Computed values

Task: estimate the r²SCAN+rVV10 result for germanium-doped ZrO₂ in the polar Pca2_1 phase, Ge on 6.25% of cation sites ((111)-oriented film at +2% biaxial strain, single Zr₃₀Ge₂O₆₄ special quasirandom structure) (remark: not checked against measurements; the polar phase is strongly distorted).
Answer: unit-cell parameter a 5.346 Å, unit-cell parameter b 5.074 Å and unit-cell edge c 5.088 Å

Q: What does r²SCAN+rVV10 give for Al-doped rutile TiO₂ with 4 Al replacing Ti and 2 O vacancies per 12 formula units (lowest arrangement found, stress-free, space group Pmma, the ideal rutile cell's axes a ≤ b) (remark: not checked against measurements)?
A: The cell parameter a is 4.517 Å, the b lattice parameter is 4.517 Å, the cell parameter along the c axis is 2.941 Å, the volume per formula unit is 29.95 Å³ and the largest deviation of α, β or γ from 90° is 3.5 degrees.

Task: estimate the LDA result for Y,Si-codoped polar orthorhombic (Pca2_1) HfO₂ with Y on 6.25% and Si on 3.12% of the cation sites and compensating vacancies on 1.56% of the O sites (stress-free, Hf₂₉Y₂SiO₆₃ SQS supercell, one configuration) (remark: not checked against measurements).
Answer: unit-cell parameter a 5.185 Å, unit-cell parameter b 4.993 Å and unit-cell edge c 5.021 Å

Task: estimate the r2SCAN result for vacancy-compensated ZrO₂:Y (space group Pca21, 12.5 at.% Y on a cation basis, 3.12% of O sites empty, dopants filling neighboring cation planes ⊥ c in turn) (fully relaxed Zr₂₈Y₄O₆₂ supercell) (remark: the polar phase is strongly distorted).
Answer: unit-cell parameter a 5.251 Å, unit-cell parameter b 5.124 Å and unit-cell edge c 5.153 Å

Q: What does r2SCAN give for ScPdZn (Cmcm) (a < c < b)?
A: The a-axis lattice constant is 4.282 Å, the b-axis lattice constant is 9.109 Å and the unit-cell edge length c is 5.245 Å.
Measurements on it find a = 4.295, b = 9.077, c = 5.279 Å (single crystal, single-crystal X-ray diffraction, on the paper's own axes).

Task: estimate the LDA result for AlN in the flat-layer P6_3/mmc-type hexagonal structure (planarity imposed), 25% of cation sites occupied by Er (stress-free, Al₃₆Er₁₂N₄₈ SQS supercell, one configuration) (remark: not checked against measurements).
Answer: unit-cell parameter a 3.428 Å and unit-cell edge c 4.384 Å

Q: What does r2SCAN give for polar o-ZrO₂ with 6.25% of the cations replaced by Al and 1.56% of the O sites left vacant as compensation ((001)-oriented film at -1% biaxial strain, single Zr₃₀Al₂O₆₃ special quasirandom structure) (remark: not checked against measurements)?
A: The unit-cell parameter a is 5.223 Å, the unit-cell parameter b is 5.004 Å and the unit-cell edge c is 5.112 Å.

Task: estimate the r2SCAN result for Mg₂Ga₅ (I4/mmm).
Answer: a-axis lattice constant 8.575 Å and unit-cell edge length c 7.059 Å
As measured, it has a = 8.62, c = 7.11 Å (Ga5Mg2 type).

Task: estimate the r²SCAN+rVV10 result for a superlattice built from repeated rutile TiO₂/HfO₂ (001) bilayers (1 and 1 cation planes in turn, stress-free, space group Cmm2, the ideal rutile cell's axes a ≤ b) (remark: not checked against measurements).
Answer: cell parameter a 4.699 Å, b lattice parameter 4.699 Å, cell parameter along the c axis 3.125 Å, volume per formula unit 34.49 Å³ and largest deviation of α, β or γ from 90° 1.2 degrees

Task: estimate the HSE06 result for wurtzite-structure GaN with 58.3% of its cation sites occupied by Sc (stress-free, Sc₂₈Ga₂₀N₄₈ SQS supercell, one configuration).
Answer: unit-cell parameter a 3.443 Å and unit-cell edge c 4.994 Å

Q: What does r2SCAN give for SrHg (Pm3̄m)?
A: The a-axis lattice constant is 3.968 Å.
In the lab, it shows a = 3.93 Å (CsCl type).

Task: estimate the LDA result for wurtzite-structure GaN with 16.7% of its cation sites occupied by Nd (stress-free, Ga₄₀Nd₈N₄₈ SQS supercell, one configuration) (remark: not checked against measurements).
Answer: unit-cell parameter a 3.275 Å and unit-cell edge c 5.256 Å